First-principles data

Within DFT (LDA), α-AgF2 (Pbca) is found to have a V/N of 12.8 Å³/atom. Measurements on AgF2 (Pbca) find a volume of 13.59 Å³/atom (diffraction). Within SevenNet-0 (machine-learned potential), GaAlSbBi (Pmm2) is found to have a G_H of 13.52 GPa, an isotropic Young's modulus in the Voigt–Reuss–Hill (VRH) scheme of 36.49 GPa, a VRH Poisson's ratio of 0.349, a polycrystalline longitudinal sound velocity of 3.237 km s⁻¹, a v_t (polycrystal) of 1.558 km s⁻¹ and a Debye characteristic temperature from elastic data of 164.5 K. Tl8C4Te2SeS (R3m) (-1% biaxial strain in the (11-20) plane) was studied in DFT-PBEsol, where its V/N equals 24.7 Å³/atom. Within RPBE+U, MgZnSe2 (R3m) is found to have an electron effective mass of 0.15 m_0. BaSrHfSnO6 (P42/mmc) (-1.5% biaxial strain in the (001) plane) was studied in DFT-PBEsol, where its theoretical lowest direct band-gap energy E_dir equals 3.770 eV. Within RPBE, CaIrO₃ (Cmcm) ((001) biaxial strain, ε = -1%) is found to have a density of states within about 0.2 eV of the Fermi energy of 0.596 states/eV per atom, a DOS spin polarization near E_F of -8.36 % and a highest spin moment of any atom of 0.301 μB. Within DFT-r2SCAN, HfTa₄C₅ (Immm) (+1% uniaxial deformation along [001], cell otherwise fixed) is found to have a density of states within about 0.2 eV of the Fermi energy of 0.256 states/eV per atom, a total energy per atom referenced to zero strain of 2.103 meV/atom and a uniaxial stress (+ tensile, − compressive) of 5.899 GPa. Within PET-MAD-S 1.6 (machine-learned potential), Li₂GeWS₆ (R3) is found to have an E_form of -0.73 eV/atom.